Computed values

Crystal  Space group  System  Theory  Remark  Result  observed
AsCsMn  P4/nmm  -  rVV10  not the ground state  D(E) averaged from about 0.2 eV below to about 0.2 eV above EF 0.842 states/eV per atom; spin polarization near the Fermi level -36.94 %; highest spin magnetic moment among all atomic sites 2.062 μ_B  ordered moment = 4.07 μB (powder, for Mn, 10 K, neutron diffraction)
BIn3N3P  P3m1  +2% biaxial strain in the (11-20) plane  optB88-vdW  -  average volume per atom 16 Å³ per atom  -
F2O6Sb2Zr  P-3m1  -  SevenNet-0+D3(BJ) (machine-learned potential)  -  average volume per atom 15 Å³ per atom  -
NSc2  P6_3mc  -  LDA  without LO-TO splitting  highest-frequency Γ mode without LO–TO splitting 490 1/cm  -
ordered Cd0.2Zn0.8Se  R3m  -  r²SCAN  -  lowest q = 0 optical phonon frequency ν_opt (minus sign if imaginary) 31.05 1/cm; κl,avg (300 K) 6.908 W/(m·K); lattice thermal conductivity perpendicular to the c axis at room temperature 7.881 W/(m·K); mean κ_lat of the monoisotopic crystal at room temperature 7.150 W/(m·K)  -
Hf2Se3TaTe3  P3m1  -  rVV10  without LO-TO splitting  highest-frequency Γ mode without LO–TO splitting 213 1/cm  -
K2CN2  C2/m  -  HSE06  -  formation enthalpy -0.5 eV per atom  -
In5P2Sb3  I-4m2  -  r²SCAN  -  lowest q = 0 optical phonon frequency ν_opt (minus sign if imaginary) 36.01 1/cm  -